DFT results

| Compound | Symmetry | Case | measured | Theory | Remark | Result |
|---|---|---|---|---|---|---|
| CrIr2Rh | No. 119 | (100) face, film 3.8 angstroms in thickness | - | PBEsol | - | surface energy 3.1 J/m² |
| CoAl (cobalt aluminide) | No. 156 | (11-20) face, film 6.7 angstroms in thickness | - | PBEsol | - | net moment 0.6 μB per atom |
| CdSe (cadmium selenide) | No. 225 | Nb replacing Cd (Nb_Cd), sublattice concentration 1/16 | - | PBEsol | - | lattice constant a 5.630 Å; mean distance from the doped site to its 6 nearest neighbours 2.638 Å; change in volume per atom 0.116 % |
| SnZrS3 | No. 62 | (010) face, film 3.7 angstroms in thickness | bulk SnZrS3 (Pnma): band gap = 1.16 eV (powder, optical measurement) | PBEsol | - | calculated smallest direct gap 1.903 eV |
| TaMoS4 | No. 7 | - | - | HSE06+D3(BJ) | - | density of states within about 0.4 eV of the Fermi level 0.336 states/eV per atom |
| wadsleyite (Mg2SiO4) | Imma | Sb substituting for Si, 1 in 4 | - | TASK | - | net spin moment of the cell 0.995 μB; largest spin moment on one atom 0.258 μB |
| BiN9 | No. 2 | O replacing N (O_N) (site 1 of 9), sublattice concentration 1/36 | - | r²SCAN+D3(BJ) | - | substitution energy -0.2 eV |
| Nb6VPd | No. 139 | - | - | HSE06 | - | density of states within about 0.2 eV of the Fermi level 0.690 states/eV per atom |
| WO3 (tungsten(VI) oxide) | No. 113 | Hf replacing W (Hf_W), sublattice concentration 1/8 | - | r²SCAN | - | lattice constant a 7.664 Å; lattice constant c 3.905 Å; mean distance from the doped site to its 6 nearest neighbours 2.035 Å; change in volume per atom 2.274 % |
| GdAgSi | No. 189 | - | - | HSEsol | - | density of states within about 0.2 eV of the Fermi level 0.109 states/eV per atom; spin polarisation near the Fermi level 7.15 %; largest spin moment on one atom 7.082 μB |
| MoPt7N16 | No. 2 | widely separated impurity pair | - | PBEsol+DMFT | - | largest lasting moment of a d shell in the paramagnet 1.941 μB; largest instantaneous moment of a d shell 2.364 μB |
| MgV4GaC2 | No. 187 | (11-20) face, film 7.3 angstroms in thickness | - | r²SCAN | - | work function 3.6 eV |
| Mg3ScZr2 | No. 12 | - | - | r²SCAN+D3(BJ) | - | density of states within about 0.4 eV of the Fermi level 0.850 states/eV per atom |
| YRhSb | No. 216 | (110) face, film 6.9 angstroms in thickness | - | PBEsol | - | work function 3.6 eV |
| La8Sb5Te | No. 82 | neutral vacancy on the Sb sublattice (V_Sb) (site 1 of 2), vs. pure elements, 28 atoms/cell | - | LDA | doubtful: it includes the strain energy of another functional's geometry | defect formation energy 4.0 eV |
| CaMgCu | No. 14 | - | - | r²SCAN | - | energy of formation -0.1 eV per atom |
| MgTi5N6 | No. 12 | W replacing Ti (W_Ti) (site 3 of 3), sublattice concentration 1/15 | - | HSE06 | doubtful: it includes the strain energy of another functional's geometry | substitution energy 3.5 eV |
| Co2CuAl3 | No. 123 | (101) face, film 10.8 angstroms in thickness | - | r²SCAN | doubtful: the cells may be in different spin or electronic states, so their differences needn't come from the stated change | density of states within about 0.2 eV of the Fermi level 0.539 states/eV per atom |
| CuZnBi | F-43m | (110) surface, 6.6 Å film | - | r²SCAN+SOC | doubtful: it includes the strain energy of another functional's geometry | surface energy 0.5 J/m² |
| Ga2TeSe | No. 10 | - | GaTe0.5Se0.5 (alloy, monoclinic, C2/m): band gap = 1.8 eV (nanostructure, photoluminescence) | HSE12 | - | calculated band gap 1.4 eV |
| Ga4Se3Te3 | No. 8 | (010) face, film 6.1 angstroms in thickness | - | PBEsol | - | electron affinity 4.2 eV |
| Ti5C4N | No. 166 | P replacing C (P_C) (site 2 of 2), sublattice concentration 1/16 | - | HSE06 | - | substitution energy 1.5 eV |
| Ga2B3N3As2 | Cm | Ge substituting for As (3-fold site), 25% Ge | - | r²SCAN | - | density of states within about 0.4 eV of the Fermi level 0.038 states/eV per atom |
| Mo2CrPtN | No. 123 | neutral vacancy on the Mo sublattice (V_Mo), periodic cell with 30 atoms | - | r²SCAN+rVV10 | doubtful | density of states within about 0.4 eV of the Fermi level 0.715 states/eV per atom; spin polarisation near the Fermi level -5.97 %; net spin moment of the cell 6.826 μB; largest spin moment on one atom 2.260 μB |
| SnGe3 | No. 2 | Pb replacing Sn (Pb_Sn) (next to 2 Ge and 2 Sn), sublattice concentration 1/8 | - | PBEsol | - | substitution energy 0.5 eV |
| Ba2AuSn3 | Fmmm | - | - | WC | - | density of states within about 0.4 eV of the Fermi level 0.376 states/eV per atom |
| Pd8CuIn2 | No. 12 | - | - | PBEsol | without LO-TO splitting | top optical phonon 210 cm⁻¹ |
| Mo3S3Br | R-3 | - | - | HSE06 | - | density of states within about 0.4 eV of the Fermi level 0.427 states/eV per atom |
| Ru4Si3Ge | No. 146 | - | - | r²SCAN | - | calculated band gap 0.2 eV |
| Ruddlesden-Popper Ba2ZrO4 | - | W replacing Zr (W_Zr), sublattice concentration 1/5 | - | MS0 | doubtful: differences from other cells or methods may come from unequal k-meshes, smearings or other settings | largest spin moment on one atom 1.283 μB |
| CsRhSe2 | R3m | neutral Cs vacancy, 28-atom cell | - | r²SCAN | - | mean outward shift of the defect site's first shell of neighbours -0.043 Å; largest shift of a host atom 0.140 Å |
| Y5Sn3 | No. 140 | - | Y5Sn3 (P63/mcm): volume = 28.03 Å³/atom (diffraction) | PBEsol | - | volume 27 Å³ per atom |